Computed values

At the HISS level, Pd2AuZn3 [P4/mmm] (at 5 GPa) shows a volume of 14 Å³ per atom. At the r2SCAN+rVV10 level, YCuAg3Zn2 [#42] shows a volume of 17 Å³ per atom. According to r2SCAN-L, Y3GeC [#221] has a volume of 22 Å³ per atom. According to DFT-r2SCAN, zinc-blende ZnSe [#216] (+3% [110] uniaxial strain) has a volume of 23 Å³ per atom. In the lab, unstrained ZnSe (F-43m) shows a volume of 22.55 Å³/atom (diffraction). According to rigid-ion Morse (force field), Cu2O [Fm-3m] has a volume of 7 Å³ per atom. In experiments on Cu2O (Pn-3m), the volume is 12.96 Å³/atom (diffraction). According to r2SCAN+D3(BJ)-ATM, strontium metavanadate (SrV2O6) [#12] has a volume of 13 Å³ per atom. Experimentally, SrV2O6 (Pnma) has a volume of 12.49 Å³/atom (diffraction). According to MS0, PdSn2 [#225] (+3% [001] uniaxial strain) has a volume of 22 Å³ per atom. In experiments on unstrained PdSn2 (I41/acd), the volume is 21.37 Å³/atom (diffraction). According to DFT-r2SCAN, Ta2AlSn3 [#42] has a volume of 22 Å³ per atom. At the DFT-r2SCAN level, MgYAu2 [P4/mmm] shows a volume of 20 Å³ per atom. At the r2SCAN+rVV10 level, Sr4GeS5 [I4] (at 4 GPa) shows a volume of 25 Å³ per atom. At the DFT (LDA) level, In4NSb3 [#38] shows a volume of 28 Å³ per atom. At the DFT-HSE06 level, lanthanum nitride (LaN) [#216] shows a volume of 22 Å³ per atom. In the lab, LaN (Fm-3m) shows a volume of 18.30 Å³/atom (diffraction). At the r2SCAN+SOC level, ZrTi2ZnIn2 [I4/mmm] shows a volume of 19 Å³ per atom. At the PBEsol0 level, NaO3At [#161] shows a volume of 15 Å³ per atom. At the PET-OMAD-S (machine-learned potential) level, yttrium niobate (YNbO4) [#13] shows a volume of 12 Å³ per atom. When YNbO4 (C2/c) is measured, the volume is 12.22 Å³/atom (diffraction). According to EAM (force field), L12 ZrPt3 has a volume of 17 Å³ per atom. Experimentally, it has a volume of 15.88 Å³/atom (diffraction). According to DFT-HSE06, GaB4N3P2 [#8] has a volume of 9 Å³ per atom. According to SevenNet-l3i5+D3(BJ) (machine-learned potential), SrPtAs2O8 [#12] has a volume of 14 Å³ per atom. At the DFT-r2SCAN level, RbCrS2 [#160] shows a volume of 22 Å³ per atom. According to PET-OMat-S (machine-learned potential), Nb2TiCN2 [#139] has a volume of 11 Å³ per atom. At the DFT-PBEsol level, In2Ga2AlP5 [#119] shows a volume of 22 Å³ per atom. At the SCAN level, MnAl5 [#189] (+1% biaxial strain parallel to (0001)) shows a volume of 14 Å³ per atom. According to r2SCAN+rVV10, La2Co2GeSi [#99] has a volume of 20 Å³ per atom. According to DFT-HSE06, Sr2Au3Si [R-3m] has a volume of 22 Å³ per atom.